When Cu (phase not stated) is measured, the band gap is 0 eV (a metal, no gap). Within GW (G0W0@PBEsol), hcp Cu (space group P63/mmc) is found to have a calculated bandgap of 0.00 eV.
Experiment gives unstrained S (Fddd) a band gap of 2.5 eV. S (space group P2_1/c, No. 14) (biaxial ε_∥ = +2%, (010) plane) was studied in GW (G0W0@PBEsol), where its calculated bandgap equals 3.55 eV.
TiSTe (space group I2_12_12_1, No. 24) was studied in AM05, where its calculated bandgap equals 0.48 eV.
In4Ga2P5As (space group P3m1, No. 156) ([1-100] axis strained uniaxially by +4.5%) was studied in r2SCANh, where its calculated bandgap equals 0.74 eV.
Within DFT (PBEsol), LaZnGa (space group C2/m, No. 12) is found to have a calculated bandgap of 0.00 eV.
Co6ZrSi4 (space group P-6m2, No. 187) was studied in hybrid DFT (HSE06), where its calculated bandgap equals 0.00 eV.
In3Al2GaN5P (space group Cm, No. 8) was studied in DFT (PBEsol), where its calculated bandgap equals 0.00 eV.
Ca4H6BrCl (space group C2/m) (-3% uniaxial strain along [010]) was studied in optB88-vdW, where its calculated bandgap equals 1.78 eV.
Within DFT (PBEsol), Nb2Fe3Ni (space group R-3m, No. 166) (all spins aligned parallel) is found to have a calculated bandgap of 0.00 eV.
Within hybrid DFT (HSE06), CuAuAl2Se4 (space group I-4) is found to have a calculated bandgap of 1.77 eV.
Tl2PbMo2O8 (space group R-3m) was studied in HSE03, where its calculated bandgap equals 4.05 eV.
TiMoSe4 (space group Cm, No. 8) was studied in HSE06+D3(BJ), where its calculated bandgap equals 0.00 eV.
Within B3PW91, Sn4GeS4Se6 (space group P3m1, No. 156) is found to have a calculated bandgap of 1.07 eV.
Within hybrid DFT (HSE06), CdSO4 (space group C2/c, No. 15) is found to have a calculated bandgap of 4.92 eV.
When YbFe2O4 (R-3m) is measured, the optical gap is 0.1 eV (approximate, linear extrapolation of absorption coefficient, ~50 nm film on YSZ (111), optical absorption edge extrapolation). Within SOGGA11, YbFe2O4 (space group R-3m, No. 166) (remark: 4f levels left out) is found to have a calculated bandgap of 0.00 eV.
Hf2Ti4NiSb (space group Pm, No. 6) (biaxial ε_∥ = +0.8%, (100) plane) was studied in hybrid DFT (HSE06), where its calculated bandgap equals 0.00 eV.
Within r2SCAN+D3(BJ), ZrPtS4 (space group P-1) is found to have a calculated bandgap of 1.27 eV.
Cu4Hg2SnGeSe8 (space group Amm2) was studied in hybrid DFT (HSE06), where its calculated bandgap equals 0.40 eV.
Ti3Ga2 (space group P4/mbm) was studied in r2SCAN+SOC, where its calculated bandgap equals 0.00 eV.
TiPt2S2Se4 (space group Cm, No. 8) (applied [100]–[010] shear of +1.5%) was studied in r2SCAN+D3(BJ), where its calculated bandgap equals 0.54 eV.
C3H6N8 (space group P-1, No. 2) (under 1 GPa pressure) was studied in HSEsol, where its calculated bandgap equals 5.20 eV.
Within r2SCAN50, Zn2Sb2O7 (space group C2/m, No. 12) ([001] axis strained uniaxially by -1.2%) is found to have a calculated bandgap of 6.87 eV.
As measured, unstrained InGaS3 (P61) has a band gap of 2.73 eV (imaging spectroscopic ellipsometry). Within WC, InGaS3 (space group P6_1, No. 169) (biaxial ε_∥ = +2%, (0001) plane) is found to have a calculated bandgap of 2.02 eV.
Li2CaMgF6 (space group R3, No. 146) was studied in DD-RSH-CAM, where its calculated bandgap equals 14.14 eV.
Gd2AgZn (space group P4/mmm, No. 123) was studied in hybrid DFT (HSE06), where its calculated bandgap equals 0.00 eV.
Within HISS, Ba4Pt (space group Pm-3m) (+0.75% biaxial strain in the (001) plane) is found to have a calculated bandgap of 0.00 eV.
Within rMS-RPBEl, Zr5Rh4Co (space group P4/mmm) (on the lattice of Ti5Rh4Co) is found to have a calculated bandgap of 0.00 eV.
Y3Mn3Zn2N2 (space group R-3m, No. 166) was studied in PBEsol+DMFT, where its calculated bandgap equals 0.00 eV.
KBaHgSb (space group F-43m) was studied in N12-SX, where its calculated bandgap equals 1.25 eV.
Within WC, Sc4Co (space group I4/m, No. 87) is found to have a calculated bandgap of 0.00 eV.
BaCaZn2Bi4 (space group Imma, No. 74) (keeping the BaCaCd2Bi4 lattice) was studied in hybrid DFT (HSE06), where its calculated bandgap equals 0.00 eV.
FeSn5 (space group I4/mcm, No. 140) was studied in hybrid DFT (HSE06), where its calculated bandgap equals 0.00 eV.